## double perovskite Ba2NiMoO6
r²SCAN+rVV10 results
arithmetic mean of the Voigt and Reuss shear moduli: 80.14 GPa
E_Hill: 204.3 GPa
C11: 234.0 GPa
C12: 109.5 GPa
C44: 94.88 GPa
maximum site-projected spin moment: 1.684 Bohr magnetons
expt.: ordered moment = 2.04 μB (for Ni, by neutron diffraction, on a powder)

## Cs2Ga2As2O (C2/m)
MACE-MPA-0 (machine-learned potential) results
arithmetic mean of the Voigt and Reuss shear moduli: 16.40 GPa
E_Hill: 39.71 GPa
Poisson's ratio (Voigt–Reuss–Hill average): 0.211
longitudinal wave velocity of the polycrystalline aggregate: 3.034 km/s
transverse elastic wave velocity in the polycrystal: 1.837 km/s
Debye temperature from elastic wave velocities: 199.3 K

## YScN2 (I41/amd)
PBEsol results
arithmetic mean of the Voigt and Reuss shear moduli: 137.0 GPa
E_Hill: 330.6 GPa
C11: 368.2 GPa
C12: 90.05 GPa
C13: 95.65 GPa
C33: 389.5 GPa

## PtSnS4 (C2/m)
SevenNet-l3i5+D3(BJ) (machine-learned potential) results
arithmetic mean of the Voigt and Reuss shear moduli: 20.59 GPa
E_Hill: 53.73 GPa
Poisson's ratio (Voigt–Reuss–Hill average): 0.304

## CaZrP (P4/nmm)
PET-OMAD-S (machine-learned potential) results
arithmetic mean of the Voigt and Reuss shear moduli: 38.24 GPa
E_Hill: 96.37 GPa
C11: 105.3 GPa
C12: 68.64 GPa
C13: 35.05 GPa
C33: 116.5 GPa

## Cd3HgSeTe3 (Cm)
PET-OMAD-S (machine-learned potential) results
arithmetic mean of the Voigt and Reuss shear moduli: 13.25 GPa
E_Hill: 35.99 GPa
Poisson's ratio (Voigt–Reuss–Hill average): 0.358
longitudinal wave velocity of the polycrystalline aggregate: 3.076 km/s
transverse elastic wave velocity in the polycrystal: 1.447 km/s
Debye temperature from elastic wave velocities: 151.5 K

## ZrSOI2 (P-1)
SevenNet-l3i5+D3(BJ) (machine-learned potential) results
arithmetic mean of the Voigt and Reuss shear moduli: 6.70 GPa
E_Hill: 17.94 GPa
ω_max(Γ) of the simulation cell: 655.0 cm^-1
ΔE_mix vs. P-1 ZrS2I2 and P-1 ZrO2I2: -70.63 meV/atom
Poisson's ratio (Voigt–Reuss–Hill average): 0.340

## SrZnRhSn2 (P4/nmm)
MACE-MPA-0 (machine-learned potential) results
arithmetic mean of the Voigt and Reuss shear moduli: 17.36 GPa
E_Hill: 47.30 GPa
C11: 77.83 GPa
C12: 31.99 GPa
C13: 56.53 GPa
C33: 93.62 GPa

## CsRbSnBr6 (F-43m)
LDA results
arithmetic mean of the Voigt and Reuss shear moduli: 9.70 GPa
E_Hill: 24.95 GPa
ω_max(Γ) of the simulation cell: 206.0 cm^-1
Poisson's ratio (Voigt–Reuss–Hill average): 0.286
longitudinal wave velocity of the polycrystalline aggregate: 2.612 km/s
transverse elastic wave velocity in the polycrystal: 1.430 km/s

## CaMgSn2O6 (R3)
SevenNet-0 (machine-learned potential) results
arithmetic mean of the Voigt and Reuss shear moduli: 55.05 GPa
E_Hill: 143.9 GPa
ω_max(Γ) of the simulation cell: 586.5 cm^-1
ΔE_mix vs. R-3 CaSnO3 and R-3 MgSnO3: 13.57 meV/atom
Poisson's ratio (Voigt–Reuss–Hill average): 0.307
longitudinal wave velocity of the polycrystalline aggregate: 6.178 km/s

## Mn3Fe6Co4Ni2 (P-1)
MEAM (force field) results
arithmetic mean of the Voigt and Reuss shear moduli: 56.83 GPa
E_Hill: 154.0 GPa
ω_max(Γ) of the simulation cell: 284.2 cm^-1
ΔE_mix vs. R-3m MnFe2Co2 and R-3m MnFe2Ni2: -5.618 meV/atom
Poisson's ratio (Voigt–Reuss–Hill average): 0.355
longitudinal wave velocity of the polycrystalline aggregate: 5.582 km/s

## Sr4ZnCdO6 (C2/m)
MACE-MPA-0 (machine-learned potential) results
arithmetic mean of the Voigt and Reuss shear moduli: 43.13 GPa
E_Hill: 110.6 GPa
ω_max(Γ) of the simulation cell: 600.8 cm^-1
Poisson's ratio (Voigt–Reuss–Hill average): 0.282
longitudinal wave velocity of the polycrystalline aggregate: 5.141 km/s
transverse elastic wave velocity in the polycrystal: 2.833 km/s

## ZnAg (Fd-3m)
SevenNet-0 (machine-learned potential) results
arithmetic mean of the Voigt and Reuss shear moduli: 11.75 GPa
E_Hill: 33.67 GPa
C11: 97.03 GPa
C12: 77.44 GPa
C44: 13.26 GPa
Poisson's ratio (Voigt–Reuss–Hill average): 0.433

## LiLaRhSi2 (F222)
MACE-MPA-0 (machine-learned potential) results
arithmetic mean of the Voigt and Reuss shear moduli: 45.02 GPa
E_Hill: 116.3 GPa
C11: 139.1 GPa
C12: 50.46 GPa
C13: 79.65 GPa
C33: 151.4 GPa

## Rb3K5Pd4S4Se4 (P1)
MACE-MPA-0+D3(BJ) (machine-learned potential) results
arithmetic mean of the Voigt and Reuss shear moduli: 15.07 GPa
E_Hill: 38.95 GPa
ω_max(Γ) of the simulation cell: 318.7 cm^-1
ΔE_mix vs. Cm Rb2PdSSe and Cm K2PdSSe: 5.956 meV/atom
Poisson's ratio (Voigt–Reuss–Hill average): 0.293
longitudinal wave velocity of the polycrystalline aggregate: 3.477 km/s

## K2CuCoH6 (P-3m1)
SevenNet-l3i5 (machine-learned potential) results
arithmetic mean of the Voigt and Reuss shear moduli: 14.29 GPa
E_Hill: 36.06 GPa
C11: 38.72 GPa
C12: 12.02 GPa
C13: 7.84 GPa
C33: 115.7 GPa